crystal & symmetry & case & functional & cell volume per atom [Å^3/atom] & lab value \\
\hline
CaLi2PH & Cmcm & - & GGA-PBEsol & 14.5 & - \\
C19H15NO6S4 & P-1 & at 0.5 GPa & SCAN+rVV10 & 10.1 & C19H15NO6S4 (P-1) at ambient pressure: volume 11.40 Å³/atom (300 K, diffraction) \\